Calculated properties

| crystal | symmetry | case | method | result | experiment |
|---|---|---|---|---|---|
| BaFe2P2 | No. 139 | - | PBEsol | C33 118.7 GPa; C44 59.54 GPa; Poisson's ratio (Voigt–Reuss–Hill average) 0.240; polycrystalline longitudinal elastic wave velocity vl 5.521 km/s; aggregate shear-wave velocity VS 3.228 km/s; elastic Debye temperature θD 412.9 K | - |
| ZrNbMoC2 | R3m | - | r²SCAN | C33 428.7 GPa; C44 99.75 GPa; direction-averaged ωp 3.940 eV; Drude plasma frequency for light polarized in the basal plane 3.979 eV; intraband plasma frequency ωp (E ∥ c) 3.860 eV; (ρλ)_avg over directions 17.98 10⁻¹⁶ Ω m² | - |
| RuAl6 | No. 148 | - | PBEsol | C33 201.7 GPa; C44 76.09 GPa; Poisson's ratio (Voigt–Reuss–Hill average) 0.262; polycrystalline longitudinal elastic wave velocity vl 7.160 km/s; aggregate shear-wave velocity VS 4.069 km/s; elastic Debye temperature θD 547.4 K | RuAl6 (Cmcm): Debye temperature 458 K (polycrystal, calorimetric, T³ term of the heat capacity below 3 K) |
| HfZr3N4 | I4/mmm | - | r²SCAN | C33 565.9 GPa; C44 127.0 GPa; Poisson's ratio (Voigt–Reuss–Hill average) 0.250; polycrystalline longitudinal elastic wave velocity vl 7.393 km/s; aggregate shear-wave velocity VS 4.269 km/s; elastic Debye temperature θD 617.3 K | - |
| Co2HfSi2 | I4/mmm | - | PBEsol | C33 356.5 GPa; C44 120.6 GPa; Poisson's ratio (Voigt–Reuss–Hill average) 0.266; polycrystalline longitudinal elastic wave velocity vl 6.309 km/s; aggregate shear-wave velocity VS 3.562 km/s; elastic Debye temperature θD 502.3 K | - |
| magnesium sulfate | No. 82 | - | PBEsol | C33 22.17 GPa; C44 5.99 GPa; Poisson's ratio (Voigt–Reuss–Hill average) 0.213; polycrystalline longitudinal elastic wave velocity vl 3.330 km/s; aggregate shear-wave velocity VS 2.010 km/s; elastic Debye temperature θD 255.7 K | - |
| 3R-LaCuO2 | - | - | PBEsol | C33 205.1 GPa; C44 10.67 GPa; Poisson's ratio (Voigt–Reuss–Hill average) 0.387; polycrystalline longitudinal elastic wave velocity vl 5.150 km/s; aggregate shear-wave velocity VS 2.212 km/s; elastic Debye temperature θD 285.6 K | - |
| ZrTaAl2 | No. 123 | - | r²SCAN | C33 192.9 GPa; C44 118.0 GPa; direction-averaged ωp 5.337 eV; Drude plasma frequency for light polarized in the basal plane 5.364 eV; intraband plasma frequency ωp (E ∥ c) 5.284 eV; (ρλ)_avg over directions 11.81 10⁻¹⁶ Ω m² | - |
| K2SrC2O6 | R-3m | - | PBEsol | C33 53.56 GPa; C44 13.64 GPa; Poisson's ratio (Voigt–Reuss–Hill average) 0.311; polycrystalline longitudinal elastic wave velocity vl 5.027 km/s; aggregate shear-wave velocity VS 2.631 km/s; elastic Debye temperature θD 356.7 K | - |
| RuIrCuAg | No. 99 | - | r²SCAN | C33 236.6 GPa; C44 102.0 GPa; direction-averaged ωp 4.957 eV; Drude plasma frequency for light polarized in the basal plane 5.442 eV; intraband plasma frequency ωp (E ∥ c) 3.804 eV; (ρλ)_avg over directions 10.27 10⁻¹⁶ Ω m² | - |
| Sc2GaN3 | I4/mmm | - | PBEsol | C33 369.9 GPa; C44 155.7 GPa; Poisson's ratio (Voigt–Reuss–Hill average) 0.220; polycrystalline longitudinal elastic wave velocity vl 8.801 km/s; aggregate shear-wave velocity VS 5.275 km/s; elastic Debye temperature θD 789.4 K | - |
| CuAu-ordered GaAlAs2 | P-4m2 | -3.6% uniaxial strain along [001] | PBEsol | C33 100.8 GPa; C44 54.57 GPa; ΔE vs. the undeformed cell 6.662 meV per atom; longitudinal stress in uniaxial tension (+) or compression (−) -2.485 GPa; Poisson's ratio (Voigt–Reuss–Hill average) 0.267; polycrystalline longitudinal elastic wave velocity vl 5.318 km/s | - |
| NbMoRuC | No. 187 | - | PBEsol | C33 495.4 GPa; C44 86.28 GPa; Poisson's ratio (Voigt–Reuss–Hill average) 0.311; polycrystalline longitudinal elastic wave velocity vl 6.752 km/s; aggregate shear-wave velocity VS 3.537 km/s; elastic Debye temperature θD 500.1 K | - |
| ordered Ga0.5Al0.5N | No. 123 | (001) plane strained biaxially by -2.4% | PBEsol | C33 356.8 GPa; C44 251.1 GPa; ΔE vs. the undeformed cell 15.30 meV per atom; average in-plane stress (σxx + σyy)/2 (tensile > 0) -12.09 GPa; Poisson's ratio (Voigt–Reuss–Hill average) 0.205; polycrystalline longitudinal elastic wave velocity vl 9.532 km/s | - |
| Pb3CdTe4 | No. 166 | - | PBEsol | C33 65.40 GPa; C44 24.40 GPa; Poisson's ratio (Voigt–Reuss–Hill average) 0.321; polycrystalline longitudinal elastic wave velocity vl 3.003 km/s; aggregate shear-wave velocity VS 1.541 km/s; elastic Debye temperature θD 162.4 K | - |
| ordered In0.5Al0.5N | No. 156 | (0001) plane strained biaxially by +1.6% | PBEsol | C33 301.2 GPa; C44 65.05 GPa; ΔE vs. the undeformed cell 6.219 meV per atom; average in-plane stress (σxx + σyy)/2 (tensile > 0) 4.768 GPa; Poisson's ratio (Voigt–Reuss–Hill average) 0.284; polycrystalline longitudinal elastic wave velocity vl 6.810 km/s | - |